With OFR2, we obtain for tetragonal Ga₂ZnSiAs₄ (I4̄2m, No. 121) ((100) plane strained biaxially by +2%, remaining dimensions unchanged) an E(ε) − E(0) of 8.446 meV per atom and an average in-plane normal stress (+ tensile, − compressive) of 3.247 GPa.
With HSE, we obtain for hexagonal tantalum tungsten nitride (Ta₃WN₄) (P6̄m2, No. 187) a K0 of 384 GPa.
Calculations on HfCo2In (Fm-3m) with RPA@PBEsol (remark: doubtful: it includes the strain energy of another functional's geometry) yield a ΔEf of -0.27 eV/atom.
Calculations on monoclinic SnKFI₂ (P2₁/m, No. 11) with r2SCAN+D3(BJ) yield a V/N of 31.8 Å^3/atom.
Calculations on trigonal Ga₄NP₂Sb (P3m1, No. 156) (+2% [11̄00] uniaxial strain, lateral dimensions fixed) with TM yield a calculated band gap of 0.00 eV.
With WC, we obtain for hexagonal nickel antimonide (Ni₃Sb) (P6₃/mmc, No. 194) (remark: doubtful: it includes the strain energy of another functional's geometry) a ΔEf of -0.16 eV/atom. As measured, Ni3Sb (δ, Pmmn) has a formation enthalpy of -75.3 kJ/mol.
With PBEsol on HSE06 bands with spin–orbit coupling, we obtain for B3 magnesium selenide (+0.8% equibiaxial strain in (001)) a direction-averaged μe at room temperature of 315.9 cm2/V·s, a μn (∥ strain plane, avg., 300 K) of 315.5 cm2/V·s, a 300 K electron mobility, perpendicular to the plane of strain of 316.7 cm2/V·s, a 300 K hole mobility μp, avg. over crystal directions of 16.25 cm2/V·s, an average μh in the strain plane at room temperature of 15.09 cm2/V·s and a 300 K hole mobility in the direction normal to the strained plane of 18.58 cm2/V·s.
Calculations on tetragonal Cu₃GeS₄ (I4̄2m, No. 121) with GGA-PBEsol yield a basal-plane ρe-ph at room temperature of 26.72 μΩ-cm, a phonon-limited resistivity along the c axis at room temperature of 27.35 μΩ-cm, an e-ph coupling constant of 0.241 and an electron mean free path λ (300 K) of 8.407 nm.
With GGA-PBEsol, we obtain for cubic Y-Cu-Sn compound YCu₂Sn (Fm3̄m, No. 225) a D_calc of 7.959 g/cm^3, a mean nearest-neighbor separation of 2.831 angstrom, a unit cell dimension a of 6.537 angstrom and an average distance from the Sn site to its 8 nearest neighbors of 2.831 angstrom.
With GGA-PBEsol, we obtain for monoclinic sodium europium bismuth sulfide (Na₃EuBi₂S₆) (C2/m, No. 12) a D_calc of 4.927 g/cm^3, a mean nearest-neighbor separation of 2.825 angstrom, a unit cell dimension a of 6.969 angstrom, a lattice parameter b of 12.07 angstrom, a lattice parameter c of 7.052 angstrom and a conventional unit cell angle β of 109.2 deg.
Calculations on tetragonal beryllium silver gallium selenide (Be₂AgGaSe₄) (I4̄2m, No. 121) with revTPSS yield a V/N of 20.8 Å^3/atom.
With GGA-PBEsol, we obtain for kesterite copper zinc tin selenide (under an applied pressure of 6 GPa) a V/N of 21.0 Å^3/atom. As measured, Cu2ZnSnSe4 (I-42m) at ambient pressure has a volume of 22.93 Å³/atom (diffraction).
With HSE, we obtain for orthorhombic Ni-Ag-Al compound NiAgAl (Cmcm, No. 63) (with the lattice vectors of NiCuAl) a DOS within ~0.2 eV of EF of 0.192 states/eV per atom.
With GGA-PBEsol, we obtain for cubic Zr-Fe-Co compound ZrFeCo₄ (F4̄3m, No. 216) a V/N of 12.2 Å^3/atom.
With r²SCAN, we obtain for L12 Fe3Pt (Pm-3m) (+3% biaxial strain in the (111) plane, other dimensions held) a DOS within ~0.2 eV of EF of 0.745 states/eV per atom, an average Fermi velocity of 3.227 10⁵ m/s, a DOS spin polarization near EF of -74.47 %, a largest atomic spin magnetic moment of 3.168 μ_B, an E(ε) − E(0) of 18.86 meV per atom and an average in-plane normal stress (+ tensile, − compressive) of 7.826 GPa. In experiments on unstrained Fe3Pt (Cu3Au type, Pm-3m), the ordered moment is 2.7 μB (for Fe, 4.2 K, atomically ordered).
Calculations on ZrSnO4 (I41md) with PET-OMAD-S (machine-learned potential) yield a V/N of 12.5 Å^3/atom.
With M06, we obtain for Au2CdSiS3Te (Cm) a calculated minimum direct band gap of 2.033 eV.
Calculations on orthorhombic KCs₄ClI₄ (Immm, No. 71) with revTPSS yield a calculated band gap of 4.34 eV.
With r²SCAN, we obtain for FeSi-type RuGe (+0.75% equibiaxial strain in (111)) a lowest optical phonon frequency at Γ (imaginary shown as negative) of 119.6 cm-1, an average lattice thermal conductivity at room temperature of 8.482 W m⁻¹ K⁻¹, a lattice thermal conductivity κ⊥ (normal to c) at room temperature of 8.470 W m⁻¹ K⁻¹, a c-axis phonon thermal conductivity κph at room temperature of 8.507 W m⁻¹ K⁻¹ and an isotopically pure lattice thermal conductivity κ_pure at room temperature, averaged over x, y and z of 8.794 W m⁻¹ K⁻¹.
With HSE, we obtain for tetragonal In₂S₂Te (I4₁md, No. 109) a ΔEf of -0.59 eV/atom.
With PET-MAD-S 1.6 (machine-learned potential), we obtain for cubic radium lanthanum molybdenum oxide (Ra₂LaMoO₆) (Fm3̄m, No. 225) (remark: without LO-TO splitting) a highest optical phonon frequency at Γ of 1179 cm-1.
Calculations on tetragonal yttrium scandium gallium oxide (YSc₂GaO) (P4/mmm, No. 123) with GGA-PBEsol yield a DOS within ~0.2 eV of EF of 0.645 states/eV per atom, a Voigt–Reuss–Hill shear modulus of 61.73 GPa, an isotropic Young's modulus in the Voigt–Reuss–Hill (VRH) scheme of 154.8 GPa, a C11 of 192.2 GPa, a C12 of 81.79 GPa and a C13 of 46.88 GPa.
With HISS, we obtain for orthorhombic Al₃GaAsP₂Sb (Amm2, No. 38) a calculated band gap of 1.37 eV.
With vdW-DF3-opt1, we obtain for tetragonal Sr-Pb-Bi compound SrPb₂Bi (P4/mmm, No. 123) a lowest optical phonon frequency at Γ (imaginary shown as negative) of 39.41 cm-1.